Measurements on unstrained Pt2Al3 (hexagonal, P-3m1) find a = 4.209 Å. Measurements on unstrained Pt2Al3 (phase not stated) find a density of 9.862 g/cm³ (phase stable below 1794 K, X-ray). We ran r²SCAN on Pt2Al3 [P-3m1] (+1% uniaxial strain along [11-20]) and found that its a is 4.210 Å, its unit cell dimension c is 5.175 Å, its mass density is 9.783 g/cm³, its avg. NN distance r$_{NN}$ is 2.507 Å, its shortest center-to-vertex distance in the Pt coordination polyhedron is 2.492 Å and its first-shell Pt bond distance (max.) is 2.990 Å.

Experiment gives C4S6 (P21/c) a = 5.805 Å (293 K, X-ray diffraction, on the paper's own axes). When monoclinic C$_{4}$S$_{6}$ [P2$_{1}$/c, monoclinic] is calculated with rVV10, the a is 5.749 Å, the lattice parameter b is 6.695 Å, the unit cell dimension c is 10.43 Å, the mass density is 2.091 g/cm³, the avg. NN distance r$_{NN}$ is 1.637 Å and the cell angle beta (conventional cell) is 108.0 deg.

When In6GaP2Sb5 [R3m] (at 6 GPa) is calculated with r²SCAN, the a is 4.314 Å, the unit cell dimension c is 74.68 Å, the mass density is 5.915 g/cm³, the avg. NN distance r$_{NN}$ is 2.609 Å, the shortest center-to-vertex distance in the Sb coordination polyhedron is 2.700 Å and the first-shell Sb bond distance (max.) is 2.748 Å.

When tetragonal SnNa$_{2}$BrI$_{3}$ [I4mm, tetragonal] is calculated with HSE06, the a is 6.196 Å, the unit cell dimension c is 15.96 Å, the mass density is 3.388 g/cm³, the avg. NN distance r$_{NN}$ is 2.916 Å, the shortest center-to-vertex distance in the Sn coordination polyhedron is 2.817 Å and the first-shell Sn bond distance (max.) is 3.162 Å.